ordered Hf0.25Zr0.75N (P-6m2) was studied in PET-OMat-S (machine-learned potential), where its average volume per atom equals 12.0 Å³ per atom. Within r2SCAN+rVV10, Co4AgCu3 (I4/mmm) (+2.4% uniaxial strain along [001]) is found to have a total magnetic moment per atom of 0.93 μ_B/atom. Experiment gives RbBr (Fm-3m) at ambient pressure a volume of 40.65 Å³/atom (diffraction). Within PET-MAD-S 1.6 (machine-learned potential), rock-salt RbBr (Fm-3m) (at 0.5 GPa) is found to have an average volume per atom of 40.2 Å³ per atom. cubic LaAlO3 (Pm-3m) (-3% uniaxial strain along [110]) was studied in DFT-PBE, where its E(ε) − E(0) equals 11.17 meV atom⁻¹ and its axial stress under uniaxial loading (tensile positive) equals -10.76 GPa. Measurements on BaVS3 (P63/mmc) find a volume of 21.97 Å³/atom (diffraction). Within DFT-PBEsol, BaVS3 (P63/mmc) is found to have an average volume per atom of 21.1 Å³ per atom. Within PBE+rVV10L, a nanosheet of BiSbTe3 (+1.6% biaxial strain in its plane) is found to have an EA of 4.54 eV. Within DFT-PBE, intermetallic SmPrCo17 (R3m) is found to have a lattice parameter along the a axis of 8.364 Å and a c lattice constant of 12.16 Å. ScGe2SbSe5 (P3m1) was studied in rVV10, where its average volume per atom equals 25.1 Å³ per atom. In the lab, SiC (β, cubic, F-43m) shows a formation enthalpy of -0.338 eV/atom (298 K). 21R-SiC (R3m) was studied in MACE-MPA-0 (machine-learned potential), where its E_f equals -0.28 eV atom⁻¹. δ′-NbN (P63/mmc) (at 10 GPa) was studied in DFT (r2SCAN), where its DOS within ~0.2 eV of E_F equals 0.176 states/eV per atom and its mean Fermi velocity ⟨v_F⟩ equals 4.590 10⁵ m/s. tantalum niobium oxide (TaNbO5) (Pm) (+2% uniaxial strain along [100], other dimensions held) was studied in LAK, where its calculated direct band gap equals 3.173 eV. lead aluminum niobium oxide (Pb2AlNbO6) (P4/mmm) was studied in DFT (LDA), where its lowest zone-center optical phonon frequency (negative if imaginary) equals -84.61 1/cm. Hg3SSeTe (Imm2) was studied in Stillinger-Weber (force field), where its lowest zone-center optical phonon frequency (negative if imaginary) equals 49.52 1/cm. Co2Ni3Cu3 (P4mm) (+2% biaxial strain in the (110) plane) was studied in EAM (force field), where its E(ε) − E(0) equals 4.002 meV atom⁻¹ and its mean in-plane normal stress in the tension-positive convention equals 2.640 GPa. As measured, Y2O3 (Ia-3) has a formation enthalpy of -1907 kJ/mol, or -3.953 eV/atom (298 K). cubic Y2O3 (Ia-3) was studied in DFT (r2SCAN) (remark: doubtful: it includes the strain energy of another functional's geometry), where its E_f equals -3.94 eV atom⁻¹. indium yttrium aluminum nitride (In4YAl3N8) (Cm) was studied in DFT (LDA), where its m_e* equals 0.15 mₑ. platinum iridium silicide (PtIr3Si4) (P4mm) (on the lattice of PtNi3Si4) was studied in DFT-PBEsol, where its DOS within ~0.2 eV of E_F equals 0.540 states/eV per atom. Within PBE+U, Sr2FeAl3O8 (P21) is found to have a highest spin magnetic moment among all atomic sites of 4.220 μB. Experiment gives unstrained Mn0.50Zn0.50 (alloy, β1, CsCl type, Pm-3m) an ordered moment of 3.4 μB (for Mn, canted, total Mn moment, neutron diffraction). Within DFT-PBE, B2 MnZn (Pm-3m) (-0.8% biaxial strain in the (001) plane) is found to have a DOS within ~0.4 eV of E_F of 0.608 states/eV per atom, a highest Γ-point phonon frequency of the simulation cell of 240.1 1/cm, a highest spin magnetic moment among all atomic sites of 3.319 μB, an E(ε) − E(0) of -0.053 meV atom⁻¹ and a mean in-plane normal stress in the tension-positive convention of 0.028 GPa. Within MS2, ordered Ga0.25Al0.75N (P-43m) (at 16 GPa) is found to have an average volume per atom of 9.9 Å³ per atom. Within DFT (LDA), Zn2SnGeO6 (R3) (+1% uniaxial strain along [0001]) is found to have a hole effective mass (harmonic mean over directions) of 2.215 mₑ, an E(ε) − E(0) of 0.704 meV atom⁻¹ and an axial stress under uniaxial loading (tensile positive) of 2.071 GPa. hafnium tungsten titanium oxide (HfWTi2O8) (Cm) (+4.5% uniaxial strain along [010], other dimensions held) was studied in DFT-PBEsol, where its calculated bandgap energy equals 0.00 eV. Within HSE06@PBE, a nanosheet of tungsten telluride (WTe2) (+1% biaxial strain in its plane) is found to have an ionization potential (IP) of 4.80 eV. Within PET-OMat-S (machine-learned potential), intermetallic ZrMg3 (Pm-3m) is found to have a lowest zone-center optical phonon frequency (negative if imaginary) of 178.3 1/cm. Within DFT-PBEsol, Hf2GeSiO8 (Pm) is found to have a m_e* of 0.47 mₑ. Within DFT-PBEsol, CuPt-ordered GaP0.5As0.5 is found to have a hole effective mass (harmonic mean over directions) of 0.138 mₑ, a Voigt–Reuss–Hill shear modulus of 48.04 GPa, a Young's modulus (Voigt–Reuss–Hill average) of 119.3 GPa, a C11 of 149.1 GPa and a C12 of 45.22 GPa. Within MACE-MPA-0 (machine-learned potential), lead zirconium hafnium oxide (Pb2ZrHfO6) (P4/mmm) (on the lattice of Pb2ZrTiO6) is found to have a bulk modulus B_0 of 216 GPa. ordered Mg0.125Zn0.875O (P3m1) was studied in DFT-PBEsol, where its hole effective mass (harmonic mean over directions) equals 0.568 mₑ. Within HSE06@PBE, Ge3Sn3N8 (P-6) (+2.4% biaxial strain in the (0001) plane) is found to have a calculated bandgap energy of 1.33 eV. strontium barium rhodium oxide (SrBaRhO4) (I4mm) was studied in DFT-PBEsol (remark: doubtful), where its DOS within ~0.2 eV of E_F equals 0.539 states/eV per atom, its spin polarization near E_F equals -28.06 % and its highest spin magnetic moment among all atomic sites equals 0.524 μB. CaC2-type BaC2 was studied in DFT-PBEsol, where its average volume per atom equals 22.3 Å³ per atom. Within PW91, titanium vanadium oxide (TiVO4) (I-4m2) (remark: doubtful: it includes the strain energy of another functional's geometry) is found to have an E_f of -2.80 eV atom⁻¹.